Computed values

* MgNbCu4 [F-43m]: DFT-LDA volume per atom 13.0 Å³ per atom
* chalcostibite copper antimony disulphide, -1.5% biaxial strain in the (001) plane: PET-MAD-S 1.6 (machine-learned potential) volume per atom 20.6 Å³ per atom; vs measured: unstrained CuSbS2 (Pnma): volume 20.69 Å³/atom (diffraction)
* ZrPtCoAl [F-43m, no. 216]: HISS (remark: not the ground state) wavenumber of the lowest-lying optical phonon at the Brillouin zone centre (negative if imaginary) 149.2 1/cm
* WReTe4 [R3m, no. 160]: DFT-LDA formation enthalpy 0.07 eV/atom
* Ca2CuO2Br [R-3m, no. 166]: hybrid DFT (HSE06) theoretical band-gap energy 4.30 eV
* ordered NbHfGe0.5Si0.5 [P4mm, no. 99]: DFT (r2SCAN) wavenumber of the lowest-lying optical phonon at the Brillouin zone centre (negative if imaginary) 65.68 1/cm
* MgYCu2 [P4/mmm], on the lattice of MgScCu2: hybrid DFT (HSE06) theoretical band-gap energy 0.00 eV
* C49 TiSi2 [Cmcm]: DFT (r2SCAN) formation enthalpy -0.55 eV/atom; vs measured: TiSi2 (Fddd): formation enthalpy -170 kJ/mol (give or take 0.029, by high-temperature calorimetry)
* CsRb2At3 [P-3m1, no. 164], -0.5% biaxial strain in the (0001) plane: DFT-LDA volume per atom 50.7 Å³ per atom
* CuAu-I ordered In0.5Ga0.5As [P-4m2, no. 115]: hybrid DFT (HSE06) theoretical band-gap energy 0.67 eV; vs measured: In0.5Ga0.5As (alloy, F-43m): band gap 0.75 eV
* CaMgSe2 [C2/m]: MACE-MPA-0 (machine-learned potential) volume per atom 28.5 Å³ per atom
* BaCa2Si6 [R-3, no. 148]: LAK theoretical band-gap energy 0.00 eV
* C15 LaMg2: SevenNet-0 (machine-learned potential) volume per atom 28.2 Å³ per atom; vs measured: volume 28.49 Å³/atom (295 K, diffraction)
* TiNiAs [P6_3/mmc, no. 194]: PBEsol+DMFT max. long-lived d moment (PM state) 0.176 μB, maximum instantaneous local moment of a d shell 1.640 μB, quasiparticle mass enhancement 1.258
* ScAlPAs [R3m, no. 160], +0.5% biaxial strain in the (11-20) plane: DFT-LDA volume per atom 23.6 Å³ per atom
* ordered CdS0.5Se0.5 [Pmc2_1, no. 26]: DFT (r2SCAN) (remark: without LO-TO splitting) maximum zone-center phonon frequency (no LO-TO splitting) 272 1/cm